DSH run on tribarium silicate in I4/mcm, Be substitutional on Si, sublattice concentration 1/4 (remark: doubtful) finished: computed widest gap in the density of states around EF = 3.643 eV
HSE06 hybrid DFT run on YSc4InN6 in P-3m1, P substitutional on N (next to 3 Sc and 3 Y), sublattice concentration 1/18 finished: computed widest gap in the density of states around EF = 0.933 eV, computed HOMO-LUMO gap = 0.933 eV
HSE06 hybrid DFT run on tetragonal perovskite SnTiO3 in P4mm finished: computed widest gap in the density of states around EF = 2.136 eV, computed HOMO-LUMO gap = 2.136 eV; vs lab value: SnTiO3 (R-3): band gap 1.82 eV (powder, diffuse reflectance)
vdW-DF3-opt1 run on CuHgSI in Pna21, neutral interstitial S, 32-atom host supercell finished: computed widest gap in the density of states around EF = 0.549 eV, computed HOMO-LUMO gap = 0.549 eV
DFT-LDA run on In2Ga3Al3P8 in Pm, Cd substituting for In (site 1 of 2), 1 in 4 finished: computed widest gap in the density of states around EF = 1.030 eV, computed HOMO-LUMO gap = 0.000 eV
r2SCAN meta-GGA run on In2GaAlP4 in Amm2, Si substitutional on P (next to 2 Ga and 2 In), sublattice concentration 1/24 finished: computed widest gap in the density of states around EF = 1.437 eV, computed HOMO-LUMO gap = 0.000 eV; vs lab value: undoped Al0.25Ga0.25In0.5P (alloy, F-43m): band gap 2.25 eV (disordered alloy, at direct-indirect crossover composition)
HSE06 hybrid DFT run on GaAl6As7 in I-4m2, neutral As monovacancy (site 2 of 4), 28-atom host supercell finished: computed widest gap in the density of states around EF = 0.873 eV, computed HOMO-LUMO gap = 0.000 eV
r2SCAN meta-GGA run on Sr3Ga3N5 in P-1, S substitutional on N (site 2 of 5), sublattice concentration 1/20 finished: computed widest gap in the density of states around EF = 1.781 eV, computed HOMO-LUMO gap = 0.000 eV
GGA-PBEsol run on Fr2NaFeCl6 in Fm-3m finished: computed widest gap in the density of states around EF = 0.686 eV, computed HOMO-LUMO gap = 0.686 eV
r2SCAN meta-GGA run on rhombohedral barium bismuthate in R-3, Na substitutional on Bi (site 2 of 2), sublattice concentration 1/8 finished: computed widest gap in the density of states around EF = 0.235 eV
HSE06 hybrid DFT run on CsAlSe2 in Ama2, Pb substitutional on Al, sublattice concentration 1/8 finished: computed widest gap in the density of states around EF = 2.281 eV, computed HOMO-LUMO gap = 1.007 eV, net μ_spin per cell = 1 μ_B, largest single-site spin moment (m_max) = 0.215 μ_B
EV93 run on wurtzite-derived Mg2PN3, Au substitutional on P, 25% Au doping finished: computed widest gap in the density of states around EF = 2.405 eV, computed HOMO-LUMO gap = 0.218 eV; vs lab value: undoped Mg2PN3 (Cmc21): band gap 5.3 eV (powder, N K-edge X-ray emission and absorption spectroscopy)
r2SCAN meta-GGA run on Al6PAs4Sb in Pm, Ge substitutional on Sb, sublattice concentration 1/4 finished: computed widest gap in the density of states around EF = 0.878 eV, computed HOMO-LUMO gap = 0.000 eV
HSE06 hybrid DFT run on CsRb3Cd2Sn2 in Pm, neutral Cs-on-Rb antisite (site 1 of 3), 32-atom cell finished: computed widest gap in the density of states around EF = 0.605 eV, computed HOMO-LUMO gap = 0.605 eV
RS-DDH run on cubic cerium dioxide, neutral Ce monovacancy, 48-atom host supercell finished: computed widest gap in the density of states around EF = 1.888 eV, computed HOMO-LUMO gap = 0.573 eV, net μ_spin per cell = 4 μ_B, largest single-site spin moment (m_max) = 0.462 μ_B; vs lab value: undoped CeO2 (Fm-3m): band gap 3.2 eV (bulk)
HSE06+D3(BJ) run on TiPt3SSe7 in Cm finished: computed widest gap in the density of states around EF = 0.313 eV, computed HOMO-LUMO gap = 0.313 eV